DFT results

NiO2F2 in P-1 by rVV10 → shear modulus (Hill average) 19.72 GPa, Young's modulus (Hill average) 50.11 GPa, Poisson's ratio (Hill average) 0.270
TiSiC2 in P63mc by DFT (PBEsol) → elastic constant C13 129.1 GPa, elastic constant C33 246.2 GPa, elastic constant C44 54.08 GPa, Poisson's ratio (Hill average) 0.320, longitudinal speed of sound in a polycrystal 8.957 km/s, transverse speed of sound in a polycrystal 4.610 km/s
CaPtGe in Imm2, at 1.5 GPa by optPBE-vdW → density of states within about 0.2 eV of the Fermi level 0.365 states/eV per atom
Sn2SiGeO8 in I-4m2 by DFT (r2SCAN) → lowest optical phonon at the zone centre (negative if imaginary) 114.8 cm⁻¹
MgCdSSe in Pmm2 by WC → theoretical smallest direct gap 1.492 eV
Rh3V in Pm-3m, +1.2% uniaxial strain along [001] by DFT (PBEsol) → lowest optical phonon at the zone centre (negative if imaginary) 121.7 cm⁻¹
ordered Ba0.5Sr0.5SO4 in R-3, at 10 GPa by MN15-L → theoretical band gap 7.31 eV
double perovskite strontium aluminum niobate by HSE06+BSE → binding energy of the lowest direct exciton 0.756 eV, refractive index at 589 nm with excitons 2.203
ReZnO3 in R-3 by GAM → hole mass (harmonic mean over directions) 2.308 m_e
HgNa2Cl3I in P1, on the lattice of Ag2HgCl3I by HSE06+BSE → binding energy of the lowest direct exciton 1.355 eV, energy of the lowest bright exciton 2.580 eV
WTaGeSi3 in P4mm, +1.6% biaxial strain in the (100) plane, other dimensions held by PET-MAD-S 1.6 (machine-learned potential) (remark: without LO-TO splitting) → highest zone-center phonon 343 cm-1
titanium nitride (TiN) in R3m by CHGNet 0.3.0 (machine-learned potential) → volume 9.7 Å³/atom [expt.: TiN (Fm-3m): volume = 9.49 Å³/atom (diffraction)]
Fe5S4 in I4/m by SOGGA → density of states within about 0.4 eV of the Fermi level 0.888 states/eV per atom, spin polarisation near the Fermi level 8.75 %, largest spin moment on one atom 0.898 μB
ordered Cd0.75Hg0.25Te in R3m, at 0.5 GPa by hybrid DFT (HSE06) → change in volume -1.213 %
Mn3LiS4F2 in P-3m1, -2% uniaxial strain along [11-20] by r2SCAN+rVV10 (remark: without LO-TO splitting) → highest zone-center phonon 388 cm-1
ReMoS3Te in P3m1 by r2SCAN+D3(BJ)-ATM → formation energy -0.57 eV/atom
Ga2In4P3As3 in P3m1, at 2 GPa by evGW0@r2SCAN → theoretical band gap 1.01 eV
zirconium diselenide (ZrSe2) in R-3m by DFT-LDA → lowest optical phonon at the zone centre (negative if imaginary) 119.0 cm⁻¹
Zr3PdPtNiAl3 in P-6 by DFT (r2SCAN) → formation energy -0.88 eV/atom
Bi2Sn2STe4 in R3m by mBEEF (remark: doubtful) → electron effective mass 0.23 m_e
PtRbO6I in P312 by DFT-LDA → volume 15.9 Å³/atom
Mg2Y2CuAu3 in I4mm by r2SCAN+SOC → volume 19.7 Å³/atom
GaCuAuLa in R3m by MACE-MPA-0 (machine-learned potential) → lowest optical phonon at the zone centre (negative if imaginary) 68.45 cm⁻¹
NbSb in P213 by DFT (PBEsol) → volume 19.6 Å³/atom